DFT results

## LaI<sub>3</sub> in P6<sub>3</sub>/m
HSE06 hybrid DFT results
computed electronic band gap: 3.09 eV
expt.: LaI3 (Cmcm): band gap = 3.3 eV

## ordered Cs<sub>0.5</sub>Rb<sub>1.5</sub>Se<sub>3</sub> in Cm, -4.5% biaxial (001) strain at constant perpendicular cell length
DFT-LDA results
computed electronic band gap: 0.60 eV

## ordered CsI<sub>0.75</sub>Br<sub>0.25</sub> in Im-3m, P = 1.5 GPa
DFT (PBEsol) results
computed electronic band gap: 3.89 eV

## ordered GaP<sub>0.5</sub>As<sub>0.5</sub> in P3m1
PBE0@PBE results
computed electronic band gap: 2.30 eV
expt.: GaP0.5As0.5 (alloy, F-43m): band gap = 2.05 eV

## ordered Cd<sub>0.25</sub>Zn<sub>0.75</sub>Se<sub>0.125</sub>S<sub>0.625</sub>Te<sub>0.25</sub> in Cmm2
PBE+D3 results
computed electronic band gap: 1.03 eV

## Zr<sub>6</sub>NiZn in Pm-3
rSCAN results
computed electronic band gap: 0.00 eV

## ZnAuGaO<sub>4</sub> in R3m
DFT (PBEsol) results
computed electronic band gap: 0.00 eV

## CuSbSe2 in P3m1
AM05 results
computed electronic band gap: 0.00 eV
expt.: CuSbSe2 (phase not stated): band gap = 1.1 eV (approximate)

## Li5AuCl6 in C2/m, on the lattice of Li5AgCl6
revPBE+D3 results
computed electronic band gap: 2.63 eV

## Li<sub>2</sub>TiWO<sub>6</sub> in R3, P = 9 GPa
DFT (PBE) results
computed electronic band gap: 3.62 eV

## Ca<sub>2</sub>H<sub>2</sub>ClBr in P4mm
PBE+D3(BJ) results
computed electronic band gap: 3.99 eV

## cubic BaTiO<sub>3</sub>, +2.4% biaxial (001) strain at constant perpendicular cell length
HSE06 hybrid DFT results
computed electronic band gap: 2.83 eV
expt.: unstrained BaTiO3 (Pm-3m): band gap = 3.41 eV (thermal gap from high-temperature equilibrium conductivity (above 600 C), conductivity minimum vs PO2)

## ordered Ta<sub>0.5</sub>Nb<sub>1.5</sub>AsBi in Cm, biaxial ε<sub>∥</sub> = -4.5%, (010) plane
revPBE results
computed electronic band gap: 0.00 eV

## 1T-HfS2 in P-3m1, -0.8% biaxial strain in the (0001) plane
GW (G₀W₀@LDA) results
computed electronic band gap: 1.80 eV
expt.: unstrained HfS2 (1T layered, P-3m1): band gap = 2.0 eV

## PtPd<sub>5</sub>Ge<sub>2</sub>Si in Pm
LAK results
computed electronic band gap: 0.00 eV

## ScBiMn<sub>2</sub>O<sub>6</sub> in R3, under uniaxial strain of +1.2% in the [0001] direction
PBE0 results
computed electronic band gap: 1.33 eV

## HfTa3 in Cmmm, +3% uniaxial strain along [001]
WC results
computed electronic band gap: 0.00 eV

## In<sub>8</sub>N<sub>7</sub>Sb in Cm
revPBE+D3(BJ) results
computed electronic band gap: 0.00 eV

## Co3NiSn4 in R3
rSCAN results
computed electronic band gap: 0.00 eV

## RbAsF<sub>6</sub> in R-3, P = 12 GPa
HSE06@PBE results
computed electronic band gap: 7.60 eV

## As4S3Se3, sheet, -1% biaxial strain in its plane
PBE+D4 results
computed electronic band gap: 0.94 eV

## ordered Ta<sub>0.25</sub>Nb<sub>0.75</sub>P in R-3m
r2SCAN meta-GGA results
computed electronic band gap: 0.00 eV

## InGaN2 in P3m1, +2.4% biaxial strain in the (0001) plane
HSE06@PBE results
computed electronic band gap: 1.23 eV
expt.: In0.5Ga0.5N (alloy, wurtzite, P63mc): band gap = 1.75 eV (film, 295 K, optical absorption)

## rutile GeO<sub>2</sub> in P4<sub>2</sub>/mnm
GW (G₀W₀@PBEsol) results
computed electronic band gap: 3.67 eV
expt.: band gap = 4.68 eV (rutile, 10 K, optical absorption)